{"formula": "Na4Hf3O7(O2)", "sg": "P2_12_12_1", "xc": "r²SCAN0", "calculated Eg [eV]": 7.5}
{"formula": "SrScInO4", "sg": "Pmc2_1", "xc": "HSE06", "calculated Eg [eV]": 4.8}
{"formula": "GeTa2O6", "sg": "C2/c", "xc": "r2SCAN", "magnetic moment per atom [μB per atom]": 0.0}
{"formula": "KScSi", "sg": "P4/nmm", "xc": "HSE06", "calculated Eg [eV]": 1.3}
{"formula": "aluminum nitride (AlN)", "sg": "Pnnm", "xc": "r2SCAN", "volume per atom [Å³/atom]": 11, "experimental value": "AlN (P63mc): volume = 10.43 Å³/atom (diffraction)"}
{"formula": "KLi2Ba3Cu2Po2Te6", "sg": "Cmm2", "xc": "r2SCAN", "calculated Eg [eV]": 0.0}
{"formula": "Ga2TeSe2", "sg": "Imm2", "xc": "HSE06+D3", "magnetic moment per atom [μB per atom]": 0.0}
{"formula": "Ti4RuOs3", "sg": "Im-3m", "xc": "r2SCAN", "ΔEf [eV atom⁻¹]": -0.8}
{"formula": "Cu2GeTe3", "sg": "Pnma", "xc": "r2SCAN", "shear elastic modulus [GPa]": 18, "Young's modulus of elasticity [GPa]": 48}
{"formula": "KAl2GeAs", "sg": "P-3m1", "case": "(01-11) surface", "xc": "r²SCAN+rVV10", "γ_surf [J/m²]": 0.6}
{"formula": "Cs2TlInSb2", "sg": "C2/c", "xc": "r²SCAN+rVV10", "ΔEf [eV atom⁻¹]": -0.5}
{"formula": "AlSi4As", "sg": "P3m1", "xc": "r²SCAN+rVV10", "ΔEf [eV atom⁻¹]": -0.1}
{"formula": "ScZrN2", "sg": "P4/mmm", "case": "spin-orbit: if heavy", "xc": "phonons alone in r²SCAN, at 300 K", "ρph(300 K) from r2SCAN with any SOC correction [micro-ohm cm]": 17.65, "conduction-electron mean free path at 300 K calculated with r2SCAN plus any correction for spin-orbit interaction [nm]": 8.5}
{"formula": "Cr2MnC3", "sg": "P-62m", "case": "no spin", "xc": "r2SCAN", "bulk modulus B [GPa]": 368}
{"formula": "ordered AgCdGa0.75Al0.25Te1.5Se1.5", "sg": "P2", "xc": "r2SCAN", "energy above the lowest-energy combination of other phases [meV per atom]": 25}
{"formula": "Be2GeO4", "sg": "I-4", "xc": "r2SCAN", "calculated Eg [eV]": 4.8}
{"formula": "Na7Ca2Pd", "sg": "Cmcm", "case": "(010) surface", "xc": "r2SCAN", "γ_surf [J/m²]": 0.2}
{"formula": "ZnSc9N10", "sg": "R3m", "xc": "r2SCAN", "remark": "the magnetic order is undecided", "largest atom-resolved magnetic moment [μ_B]": 0.43, "net magnetization [T]": 0.03, "magnitude of the spin polarisation P at the Fermi energy [%]": 60}
{"formula": "TiWO4", "sg": "P2_1/c", "xc": "r²SCAN+rVV10", "magnetic moment per atom [μB per atom]": 0.0}
{"formula": "NaBeP", "sg": "P-6m2", "xc": "r²SCAN+rVV10", "shear elastic modulus [GPa]": 38, "Young's modulus of elasticity [GPa]": 93}
{"formula": "Li3Cd2SiAs", "sg": "P-4m2", "xc": "r2SCAN", "shear elastic modulus [GPa]": 36, "Young's modulus of elasticity [GPa]": 87}
{"formula": "Ti2AlC", "sg": "R-3m", "xc": "r2SCAN", "bulk modulus B [GPa]": 142, "experimental value": "Ti2AlC (MAX phase, P63/mmc): bulk modulus = 144 GPa"}
{"formula": "KGa2F6", "sg": "F-43m", "xc": "r2SCAN", "crystal density [g/cm3]": 3.78, "energy above the lowest-energy combination of other phases [meV per atom]": 203, "cohesive energy per atom [eV atom⁻¹]": 3.99, "density of states at the Fermi level [per eV per atom]": 0.16}
{"formula": "K2NaMoO3F3", "sg": "R3", "xc": "HSE06", "calculated direct band gap [eV]": 5.37}